Computed values

crystal & symmetry & system & measured & functional & remark & result \\
\hline
ErPtAs & P63mc & - & - & DFT (PBE) & - & formation energy from the elements -1.18 eV per atom \\
Sr2MgS3 & P-3m1 & - & - & r²SCAN+rVV10 & - & shear modulus 35 GPa; E 88 GPa \\
magnesium manganese vanadium oxide (MgMnV2O6) & P1, #1 & - & - & DFT (r2SCAN) & - & atomic volume 10.1 Å3/atom \\
K2ZnPo2 & Ibam, #72 & - & - & hybrid DFT (HSE06) & - & calculated E_gap 2.04 eV \\
intermetallic Ti2VIr3Ga3 & P63/mmc, #194 & - & - & DFT (PBE) & - & net magnetization 0.00 μB/atom \\
cubic rubidium nickel fluoride & Pm-3m, #221 & - & - & DFT (PBE) & - & formation energy from the elements -2.17 eV per atom \\
PtCOI2 & C2/c & - & - & r²SCAN+D4 & - & atomic volume 29.1 Å3/atom \\
U2O2Te & I4/mmm, #139 & - & - & DFT (r2SCAN) & - & ρ 10.30 g/cc \\
barium thorate & Cmcm, #63 & - & BaThO3 (Pm-3m): volume = 17.98 Å³/atom (diffraction) & DFT (r2SCAN) & - & atomic volume 18.2 Å3/atom \\
sodium magnesium niobium oxide (Na3MgNbO5) & C2/m, #12 & - & - & DFT (r2SCAN) & - & formation energy from the elements -2.51 eV per atom \\
intermetallic Pt5Sn & Cmmm, #65 & - & - & DFT (PBE) & - & formation energy from the elements -0.21 eV per atom \\
Ag2BaSiTe4 & I-42m, #121 & - & - & DFT (PBE) & - & ρ 5.62 g/cc; signed distance to the hull of all other phases (positive above) 4 meV/atom; E_coh per atom 3.17 eV per atom \\
sodium silver bismuth oxide (NaAgBiO3) & Pnn2, #34 & - & - & DFT (r2SCAN) & - & calculated E_gap 1.31 eV \\
sodium manganese chloride (Na3Mn2Cl8) & C2/c, #15 & - & - & a study of an altermagnet's splitting in HSE06 (with r²SCAN's k-mesh correction) & from a coarse k-mesh & HSE06-calculated average altermagnetic (AM) splitting of opposite-spin bands 0.022 eV \\
gadolinium hafnium nitride (GdHfN2) & R-3m, #166 & - & - & DFT (r2SCAN) & - & ρ 11.47 g/cc; E_coh per atom 6.89 eV per atom; electronic DOS g(E_F) 0.23 per eV per atom \\
thallium mercury palladium fluoride (Tl2HgPdF6) & Fm-3m, #225 & transition: Néel & - & r²SCAN fit to orders, Monte Carlo & - & Néel temperature from energy mapping 71 K \\